First-principles data

rhombohedral Cd5Hg2S7 (No. 160) by Stillinger-Weber (force field) -> softest optical mode frequency at q = 0 (negative if unstable) 32.12 1/cm
cobalt(II) bromide, 2D slab, both in-plane lattice constants changed by +3% by PBE -> conduction band minimum below the vacuum level 5.69 eV
orthorhombic hafnium germanate (No. 65) by MACE-MPA-0 (machine-learned potential) -> V/N 11.2 Å³/atom; vs experiment: HfGeO4 (I41/a): volume 10.34 Å³/atom (diffraction)
monoclinic Mg4ZrSiO8 (No. 12) by rigid-ion Morse (force field) -> compression modulus 145 GPa
tetragonal scandium tantalate (No. 115) by LAK -> directionally averaged hole effective mass (harmonic mean) 1.201 m_e
tetragonal Pt3Ni3P2 (No. 115) by r2SCAN (remark: doubtful: it includes the strain energy of another functional's geometry) -> formation energy -0.05 eV/atom
monoclinic W3Re (No. 10), -1% (001) biaxial strain by PBE -> N(E) within ~0.2 eV of EF 0.720 states/eV per atom, average electron speed at the Fermi level 6.052 10⁵ m/s, E(ε) − E(0) 5.286 meV atom⁻¹, half-trace of the in-plane stress tensor (compression negative) -5.560 GPa
tetragonal Sr2ZrTiO6 (No. 87) by PBE (remark: doubtful: it includes the strain energy of another functional's geometry) -> total energy with respect to the Amm2 structure -20.40 meV atom⁻¹
tetragonal Pb2TiHfO6 (No. 123) by mBJ -> computed electronic band gap 2.39 eV
Cd2SeTe (P3m1), +1.5% biaxial strain in the (0001) plane by PET-OMat-S (machine-learned potential) -> V/N 33.7 Å³/atom
Sc4InN5 (C2/m) by PBEsol -> directionally averaged hole effective mass (harmonic mean) 0.520 m_e
wurtzite magnesium oxide (No. 186) by PBE -> formation energy -2.61 eV/atom; vs experiment: MgO (NaCl type, Fm-3m): formation enthalpy -601.7 kJ/mol (298 K)
fcc silver by PBEsol -> Hill-averaged Poisson ratio 0.364, longitudinal wave velocity of the polycrystalline aggregate 3.935 km s⁻¹, polycrystalline transverse sound velocity 1.819 km s⁻¹, Debye characteristic temperature from elastic data 239.1 K; vs experiment: Poisson's ratio 0.37 (polycrystal, 295 K), longitudinal speed of sound 3704 m/s, or 3.704 km/s (isotropic, derived from tabulated elastic moduli), transverse speed of sound 1.6 km/s (isotropic), Debye temperature 225 K (fcc, bulk value)
monoclinic LiCo2GaO4 (No. 12), +2% (001) biaxial strain by r2SCAN (remark: doubtful) -> N(E) within ~0.2 eV of EF 0.052 states/eV per atom
monoclinic Ca2Ti2MnO8 (No. 12) by PET-OMat-S (machine-learned potential) (remark: without LO-TO splitting) -> ω_max(Γ) 659 1/cm
WMoP2Br2 (P-6m2) by rev-vdW-DF2 -> V/N 18.6 Å³/atom
tetragonal Na2TiMoO6 (No. 123) by LDA -> N(E) within ~0.2 eV of EF 0.082 states/eV per atom
tetragonal BaTiO3 (P4mm), +1% biaxial strain in the (001) plane by PBEsol -> V/N 12.9 Å³/atom; vs experiment: unstrained BaTiO3 (P4mm): volume 12.86 Å³/atom (diffraction)
CoPO4 (P3121) by PET-OMat-S (machine-learned potential) -> softest optical mode frequency at q = 0 (negative if unstable) 42.85 1/cm
Cu2CoGa (Fm-3m) by PBEsol -> maximum local spin moment 0.650 Bohr magnetons
tetragonal Cu2ClI (No. 99) by LDA (remark: doubtful: it includes the strain energy of another functional's geometry) -> formation energy -0.40 eV/atom
tetragonal Nd2ZnTiO6 (No. 123) by HSEsol -> maximum local spin moment 2.872 Bohr magnetons
Al2Pb (I4/mmm) by rev-vdW-DF2 (remark: doubtful: it relaxed to a cell whose proportions differ from the given one's by over 8%) -> formation energy 0.21 eV/atom
hexagonal Y3Ni13B2 (No. 191), pressure: 1.5 GPa by r2SCAN -> N(E) within ~0.4 eV of EF 0.663 states/eV per atom, near-EF spin polarization -26.84 %, maximum local spin moment 0.386 Bohr magnetons